Simulation summary

BaBTe3 (space group P1)
functional: r²SCAN
volume: 36.6 Å^3/atom

CaS3 (calcium trisulfide) (space group Aea2), -2.25% (001) biaxial strain
functional: vdW-DF2
volume: 23.5 Å^3/atom

Rb4I3BrF4 (space group Amm2), +0.5% uniaxial strain along [001]
functional: WC
volume: 28.0 Å^3/atom

Zn2GaAl (space group C2/m), at 16 GPa
functional: HSE06
volume: 13.8 Å^3/atom

TaRh2Al (space group P4/mmm)
functional: PBEsol
volume: 14.3 Å^3/atom

silver cadmium nitride Ag4CdN2 (space group R-3m)
functional: r²SCAN
volume: 16.8 Å^3/atom

rubidium palladium mercury chloride Rb2PdHg2Cl8 (space group C2/m)
functional: r²SCAN
volume: 28.4 Å^3/atom
experiment: volume 27.85 Å³/atom (diffraction)

wurtzite beryllium sulfide, at 1.5 gigapascals
functional: SCAN+rVV10
volume: 14.1 Å^3/atom

strontium lanthanum hafnium oxide Sr2LaHfO6 (space group C2/m)
functional: PBEsol
volume: 15.4 Å^3/atom

lanthanum gallium germanide La2Ga3Ge (space group Pmm2)
functional: r²SCAN
volume: 23.5 Å^3/atom

VCuAl2 intermetallic (space group P4/mmm)
functional: LDA
volume: 13.0 Å^3/atom

silver thallium sulfide AgTlS (space group Pnma)
functional: SevenNet-l3i5 (machine-learned potential)
remark: doubtful: it relaxed to a cell whose proportions differ from the given one's by over 8%
volume: 25.4 Å^3/atom

β-beryllium nitride
functional: HSE06
volume: 6.7 Å^3/atom
experiment: Be3N2 (Ia-3): volume 6.75 Å³/atom (diffraction)

Ga5B3N6As2 (space group P3m1)
functional: MACE-MPA-0 (machine-learned potential)
volume: 12.0 Å^3/atom

strontium titanium zirconium oxide Sr2TiZrO6 (space group C2/m)
functional: MACE-MPA-0 (machine-learned potential)
volume: 13.3 Å^3/atom

CaZn2GaAl intermetallic (space group C2)
functional: HSE06
volume: 19.5 Å^3/atom

silver platinum germanide AgPt7Ge2 (space group Cm)
functional: HSE06
volume: 16.2 Å^3/atom

lutetium scandium vanadium oxide LuScV2O8 (space group I-4)
functional: PBEsol
volume: 10.7 Å^3/atom

CaScAg2Pb2 intermetallic (space group P-3m1)
functional: LDA
volume: 22.6 Å^3/atom

HfSi2GeO8 (space group Cmmm)
functional: r²SCAN
volume: 9.3 Å^3/atom

PtPdSe4 (space group P21/c), +1.5% biaxial strain in the (001) plane
functional: rVV10
volume: 23.3 Å^3/atom

In2Te (space group Cmcm)
functional: HISS+SOC
volume: 30.7 Å^3/atom

MgTlO6Br (space group P312)
functional: r²SCAN
volume: 11.5 Å^3/atom

Zr3ScIn2Al2 (space group I4mm)
functional: r²SCAN
volume: 20.6 Å^3/atom

calcium cadmium zinc telluride CaCd2Zn2Te5 (space group R3m), uniaxially strained by +0.75% along [0001]
functional: HSE06
volume: 34.4 Å^3/atom

La5YAu4Ag2 intermetallic (space group I4mm)
functional: HSE06
volume: 26.8 Å^3/atom

rhombohedral tungsten disulfide
functional: optB88-vdW
volume: 18.3 Å^3/atom
experiment: volume 17.74 Å³/atom (diffraction)

Ti2W intermetallic (space group I4/mmm), -3% (001) biaxial strain
functional: PBEsol
volume: 15.6 Å^3/atom

TaNbPt8 (space group P4/m)
functional: HSE06
volume: 15.5 Å^3/atom

WNi2 (space group P6/mmm)
functional: AM05
volume: 11.9 Å^3/atom

BaGe3Si (space group I4mm)
functional: SCAN
volume: 23.6 Å^3/atom

zirconium molybdenum nitride ZrMoN (space group P31m)
functional: PET-OMat-S (machine-learned potential)
volume: 13.9 Å^3/atom